First-principles data

formula; space group; case; theory; remark; result; lab value
ordered AlAs0.5Sb0.5; Cm; +1.6% biaxial strain in (100), no Poisson relaxation; DFT (PBEsol); -; "energy difference ΔE with respect to the unstrained lattice 5.810 meV per atom; average in-plane stress (tensile positive) 2.211 GPa"; -
Ta2Nb2CrN5; C2/m; -; DFT (PBEsol); -; "ρ 10.92 g/cm^3; average distance from each atom to its closest neighbor 2.100 Å; lattice parameter along the a axis 10.10 Å; lattice constant b 3.072 Å; c-axis length 7.503 Å; interaxial angle β in the conventional cell 119.0 °"; -
In4PAs2Sb; Pm; -; r²SCAN+D3(BJ); doubtful: it includes the strain energy of another functional's geometry; E_form -0.29 eV per atom; -
AuCu3Sn4; Pmma; -; r²SCAN+rVV10; -; theoretical energy gap 0.00 eV; -
ZrGe2Si3N8; C2; -; DFT (PBEsol); -; "frequency of the lowest Γ-point optical mode (negative values denote imaginary frequencies) 114.7 1/cm; ⟨ε∞⟩ 5.994; directionally averaged long-wavelength refractive index 2.448"; -
CoZnO2; P3m1; +1.2% biaxial strain in the (0001) plane; PET-OMat-S (machine-learned potential); -; "energy difference ΔE with respect to the unstrained lattice 2.349 meV per atom; average in-plane stress (tensile positive) 2.427 GPa"; -
TiSiC2; R3m; -; DFT (PBE); -; mean carrier speed at the Fermi energy 1.739 10⁵ m/s; -
Nb2WVO8; C2/m; +1.6% biaxial strain in (100), no Poisson relaxation; MACE-MPA-0 (machine-learned potential); "not the ground state; doubtful: it relaxed to a cell whose proportions differ from the given one's by over 8%"; "energy difference ΔE with respect to the unstrained lattice 6.387 meV per atom; average in-plane stress (tensile positive) 5.092 GPa"; -
BeTeO4; I-4; -; DFT (PBEsol); -; "elastic tensor component C33 39.37 GPa; elastic tensor component C44 17.71 GPa; Poisson's ratio (Voigt–Reuss–Hill average) 0.189; isotropic aggregate VP 3.478 km s⁻¹; transverse elastic wave velocity in the polycrystal 2.153 km s⁻¹; Debye temperature from elastic constants 287.0 K"; -
Al3PAsSb; Cm; fixed Ga3PAsSb cell; DFT (PBEsol); without LO-TO splitting; highest-frequency Γ mode without LO–TO splitting 421 1/cm; -
ordered Ta0.75Nb0.25C; Pm-3m; -; DFT-LDA; doubtful: it includes the strain energy of another functional's geometry; E_form -0.64 eV per atom; -
AgCuCl2; P3m1; -1.2% biaxial strain in the (0001) plane; DFT (PBE); -; "lattice parameter along the a axis 3.891 Å; c-axis length 6.997 Å; ρ 4.387 g/cm^3; average distance from each atom to its closest neighbor 2.379 Å; min. Cl–1NN distance 2.295 Å; longest Cl–X distance (X = first-shell neighbor) 2.542 Å"; -
ordered CsPbCl1.5Br1.5; Cm; -; DFT (PBEsol); -; theoretical Eg^dir 1.597 eV; CsPbCl1.5Br1.5 (alloy, Pnma): band gap = 2.72 eV
ordered Al0.25Sc0.5In0.125Ga0.125N; Cmmm; -; DFT (PBEsol); -; electron effective mass 0.26 mₑ; -
KScTi2O6; I-42m; -; DFT (PBE); -; volume 11.3 A^3/atom; -
Sb2SeTe2; R3m; under uniaxial strain of +1% in the [11-20] direction; vdW-DF-cx; -; volume 31.0 A^3/atom; unstrained Sb2SeTe2 (R-3m): volume = 30.32 Å³/atom (302 K, diffraction)
FePd; Pm-3m; -; EAM (force field); "not the ground state; without LO-TO splitting"; highest-frequency Γ mode without LO–TO splitting 226 1/cm; -
spinel ZnCr2S4; -; -; DFT (PBE); -; volume 18.0 A^3/atom; volume = 17.78 Å³/atom (diffraction)
fluorite-type BaCl2; -; [001] axis strained by +1.5%, remaining dimensions unchanged; DFT (PBEsol); -; low-frequency dielectric constant 7.7; unstrained BaCl2 (Pnma): static permittivity = 11.4 (293 K, anhydrous)
cubic BaTiO3; Pm-3m; +5.4% shear strain between [001] and [110]; DFT (r2SCAN); -; theoretical energy gap 2.02 eV; unstrained BaTiO3 (Pm-3m): band gap = 3.41 eV (thermal gap from high-temperature equilibrium conductivity (above 600 C), conductivity minimum vs PO2)
CoSb2; Pa-3; -; DFT (PBE); -; E_form -0.02 eV per atom; CoSb2 (P21/c): formation enthalpy = -54 kJ/mol (298 K)
InAlPAs; P3m1; -2.4% biaxial strain in the (0001) plane, other dimensions held; revPBE+D3(BJ); -; frequency of the lowest Γ-point optical mode (negative values denote imaginary frequencies) 54.70 1/cm; -
CrI2; -; sheet; revPBE; doubtful; reciprocal of the direction-averaged inverse hole effective mass 0.729 mₑ; -
ordered Mg0.5Zn0.5Se0.25Te0.75; R3m; -; PET-OMAD-S (machine-learned potential); -; E_form -0.70 eV per atom; -